Task: estimate the DFT (PBEsol) result for triclinic Ga4PAsSb2 (P1, #1).
Answer: calculated VBM–CBM gap 0.00 eV

Task: estimate the DFT (PBE) result for orthorhombic sodium lanthanum titanate (Amm2, #38) (shear strain of +1.8% between the [010] and [001] directions) (remark: doubtful).
Answer: m_h* (harmonic average over directions) 1.310 m0

Q: What does DFT-LDA give for monoclinic WMo7 (P2/m, #10) ((100) in-plane biaxial strain of +2.4%, no out-of-plane cell relaxation)?
A: The average DOS within approximately ±0.2 eV of the Fermi level is 0.644 states/eV per atom and the mean in-plane stress (negative in compression) is 14.35 GPa.

Q: What does DFT (r2SCAN) give for tetragonal barium indium niobate (P4/mmm, #123) (+1% biaxial strain parallel to (001)) (remark: doubtful)?
A: The m_h* (harmonic average over directions) is 0.642 m0.

Q: What does DFT (PBEsol) give for monoclinic LiFeS2O8 (C2/m, #12)?
A: The magnetic moment is 0.42 μB/atom.

Q: What does DFT (PBE) give for MnFe2Co2 (Fmmm)?
A: The ΔE_f is 0.06 eV per atom.

Q: What does DFT (PBEsol) give for tetragonal NaGaTe2 (I4/mcm, #140)?
A: The elastic modulus C44 is 11.33 GPa and the ν_H is 0.322.

Task: estimate the DFT (PBE) result for orthorhombic LuVHg (Fmm2, #42).
Answer: magnetic moment 0.00 μB/atom

Q: What does DFT (r2SCAN) give for trigonal RuIr3Ni2Si3 (P3m1, #156)?
A: The lattice parameter along the a axis is 3.851 Å, the c-axis lattice parameter is 9.976 Å, the mass density is 11.40 g cm⁻³, the average nearest-neighbor distance is 2.357 Å, the shortest Si–neighbor distance in the first coordination shell is 2.261 Å and the maximum first-shell bond length around silicon is 2.645 Å.

Task: estimate the MACE-MPA-0 (machine-learned potential) result for orthorhombic SiGe (Pmm2, #25).
Answer: V/N 21.7 Å³ per atom

Q: What does DFT (PBE) give for hexagonal titanium(IV) carbide (P6_3/mmc, #194)?
A: The average DOS within approximately ±0.2 eV of the Fermi level is 0.126 states/eV per atom.

Task: estimate the DFT (r2SCAN) result for orthorhombic ThCoZn4 (Cmcm, #63).
Answer: average DOS within approximately ±0.4 eV of the Fermi level 0.667 states/eV per atom

Task: estimate the DFT (r2SCAN) result for tetragonal LaTeCl (P4/nmm, #129) (under uniaxial strain of -3.6% in the [110] direction) (remark: without LO-TO splitting).
Answer: ω_max(Γ) 269 cm-1

Q: What does PET-OMat-S (machine-learned potential) give for a 2D sheet of WMoS4 (+0.75% in-plane biaxial strain) (remark: without LO-TO splitting)?
A: The ω_max(Γ) is 443 cm-1.

Task: estimate the DFT (r2SCAN) result for a 2D sheet of diantimony tritelluride.
Answer: E_vac − E_CBM 4.17 eV

Q: What does SCAN give for orthorhombic CoNi2Cu3 (Pmmm, #47) (under uniaxial strain of -3% in the [010] direction)?
A: The magnetic moment is 0.48 μB/atom.

Task: estimate the SevenNet-0 (machine-learned potential) result for tetragonal BaRhAgIn2 (I4mm, #107) (remark: doubtful: it relaxed to a cell whose proportions differ from the given one's by over 8%; without LO-TO splitting).
Answer: ω_max(Γ) 170 cm-1

Q: What does DFT (PBEsol) give for tetragonal CuCo2Ni (P4/mmm, #123)?
A: The ΔE_f is 0.12 eV per atom.

Task: estimate the GW (G₀W₀@PBE) result for tetragonal GeSiS4 (I-4, #82) (under uniaxial strain of -1.5% in the [001] direction).
Answer: calculated minimum direct band gap 4.013 eV

Task: estimate the DFT (PBE) result for NbPtSi (F-43m) (at 16 GPa).
Answer: V/N 16.7 Å³ per atom
As measured, NbPtSi (Pnma) at ambient pressure has a volume of 15.00 Å³/atom (diffraction).

Q: What does PBEsol+D3(BJ) give for InGa3Sb4 (P3m1) (+3% biaxial strain in the (0001) plane)?
A: The V/N is 30.3 Å³ per atom.

Q: What does MACE-MPA-0 (machine-learned potential) give for monoclinic HfMo3N4 (P2/m, #10)?
A: The ΔE_f is -0.59 eV per atom.

Task: estimate the DFT (PBE) result for trigonal ZrTe2O8 (P-3m1, #164) (remark: doubtful).
Answer: m_h* (harmonic average over directions) 3.216 m0

Task: estimate the DFT (PBEsol) result for rhombohedral HgGaSn2O6 (R3, #146) ((0001) in-plane biaxial strain of +3%, no out-of-plane cell relaxation).
Answer: average nearest-neighbor distance 2.117 Å, shortest O–neighbor distance in the first coordination shell 2.027 Å and maximum first-shell bond length around oxygen 2.293 Å

Task: estimate the PBE+SOC result for orthorhombic SnHgSeTe (Pmm2, #25).
Answer: calculated VBM–CBM gap 0.00 eV

Q: What does DFT-LDA give for tetragonal BaCaTi2O6 (P4/mmm, #123)?
A: The calculated VBM–CBM gap is 1.76 eV.

Task: estimate the DFT (PBE) result for delta-tungsten mononitride (P-6m2, #187) (under uniaxial strain of +3.6% in the [1-100] direction).
Answer: lattice parameter along the a axis 2.942 Å, c-axis lattice parameter 2.879 Å, mass density 15.54 g cm⁻³, average nearest-neighbor distance 2.202 Å, shortest N–neighbor distance in the first coordination shell 2.202 Å and maximum first-shell bond length around nitrogen 2.236 Å
In experiments on unstrained WN (hexagonal, P-6m2), the density is 15940 kg/m³. In experiments on unstrained WN (simple hexagonal, P-6m2), a = 2.893, c = 2.826 Å (298 K).

Q: What does PET-OMat-S (machine-learned potential) give for rock-salt ScS (Fm-3m)?
A: The incompressibility is 97 GPa.

Task: estimate the PBE0@PBE result for monoclinic AlGa3N4 (Cm, #8) (shear strain of +4.5% between the [001] and [010] directions).
Answer: calculated VBM–CBM gap 4.44 eV
As measured, Al0.25Ga0.75N (alloy, amorphous) has an optical gap of 4.1 eV (film, from transmission cutoff near 300 nm, UV-visible transmission).

Q: What does DFT (PBE) give for rhombohedral CrMoC2 (R-3m, #166) (remark: doubtful: it includes the strain energy of another functional's geometry)?
A: The ΔE_f is 0.08 eV per atom.

Task: estimate the DFT (PBEsol) result for orthorhombic AgGa3 (Cmmm, #65).
Answer: average DOS within approximately ±0.2 eV of the Fermi level 0.356 states/eV per atom and average Fermi velocity 11.34 10⁵ m/s

Task: estimate the RPBE result for cubic W2CoNi (Fm-3m, #225) (6 GPa) (remark: doubtful).
Answer: calculated VBM–CBM gap 0.00 eV